Simulation summary

| Compound | Space group | Method | Volume per atom [Å3/atom] | observed |
|---|---|---|---|---|
| BNaO₂ | R3̄c | r²SCAN0 | 10.6 | volume 11.08 Å³/atom (diffraction) |
| Be | P63/mmc | optB88-vdW | 7.8 | volume 8.11 Å³/atom (diffraction) |
| scheelite-type CaMoO4 | I41/a | AM05 | 13.0 | volume 12.98 Å³/atom (diffraction) |
| AlCaF₆Li (LiCAF) | - | r²SCAN+D4 | 11.5 | volume 11.57 Å³/atom (diffraction) |
| Si₃U | Pm3̄m | GGA-PBEsol | 15.8 | volume 16.36 Å³/atom (diffraction) |
| type-I clathrate K₄Si₂₃ | - | BLYP | 21.5 | volume 20.24 Å³/atom (diffraction) |
| orthorhombic perovskite NdO₃Sc | - | vdW-DF-cx | 12.8 | volume 12.91 Å³/atom (diffraction) |
| AlB2-type B₂Ti | - | RPBE | 8.7 | volume 8.59 Å³/atom (diffraction) |
| rutile-type IrO₂ | - | PET-OMat (a learned potential that was trained on PBE), at its own relaxed structure and not DFT's | 11.0 | volume 10.68 Å³/atom (diffraction) |
| corundum-type O₃Ti₂ | - | BEEF-vdW | 10.6 | volume 10.53 Å³/atom (diffraction) |
| Pb3Bi(PO4)3 | Cc | vdW-DF2 | 16.1 | - |
| alpha-C₂Gd | - | r²SCAN+rVV10 | 14.3 | - |
| LiLuF4 | I41/a | HSEsol | 11.3 | - |
| hcp Ho | P63/mmc | r²SCANh | 32.0 | volume 31.12 Å³/atom (diffraction) |
| K₄Nb₂S₁₁ | Pca2₁ | vdW-DF3-opt2 | 25.2 | volume 25.87 Å³/atom (293 K, diffraction) |
| CdI2-type PdTe₂ | - | BLYP | 28.4 | volume 23.90 Å³/atom (113 K, diffraction) |
| Nd3Ga3Ge2O10S3 | P-62c | revTPSS | 15.4 | - |
| A-type O₃Pr₂ | - | MS2 | 15.6 | O3Pr2 (P321): volume 15.40 Å³/atom (diffraction) |
| rhodochrosite (MnCO3) | R-3c | vdW-DF2 | 10.9 | volume 10.28 Å³/atom (diffraction) |
| Magnéli phase O₇Ti₄ | - | HSE | 10.7 | volume 10.60 Å³/atom (diffraction) |
| Li₂SO₄·H₂O | P2₁ | BEEF-vdW | 10.9 | volume 10.33 Å³/atom (diffraction) |
| antifluorite Be₂C | - | revPBE | 6.9 | volume 6.77 Å³/atom (diffraction) |
| chalcopyrite AgGaSe₂ | - | GGA-PBEsol | 24.3 | volume 24.26 Å³/atom (diffraction) |
| RhSi | P2₁/c | GGA-PBE | 13.4 | volume 13.04 Å³/atom (diffraction) |
| rock-salt CaO | Fm-3m | GGA-PBE | 14.1 | volume 13.92 Å³/atom (298 K, diffraction) |
| Au₃Y | Pmmn | MS2 | 19.2 | - |
| FeSi-type MnSi | - | PET-OMat (a learned potential that was trained on PBE), at its own relaxed structure and not DFT's | 11.6 | volume 11.82 Å³/atom (diffraction) |
| KCu4AsS4 | P21 | r²SCAN | 19.4 | volume 19.65 Å³/atom (293 K, diffraction) |
| TlPbI3 | Cmcm | GGA-PBEsol | 39.6 | volume 40.81 Å³/atom (diffraction) |
| GdMnO3 | Pnma | HSEsol | 11.3 | volume 11.59 Å³/atom (diffraction) |
| HKO | P2₁/c | PBE+D3 | 13.6 | volume 14.04 Å³/atom (diffraction) |
| calcite-type CCoO₃ | - | MS2 | 9.3 | volume 9.39 Å³/atom (diffraction) |